First-principles data

We ran DFT (LDA) on the (001) PdNi surface (C2/m) (17.3 Å thick film) and found that its magnetization M is 0.52 μB/atom.

In experiments on CoPd (alloy, Fm-3m), the saturation moment per atom is 1.165 μB (magnetic induction). We ran PW91 on L10 CoPd and found that its magnetization M is 1.14 μB/atom.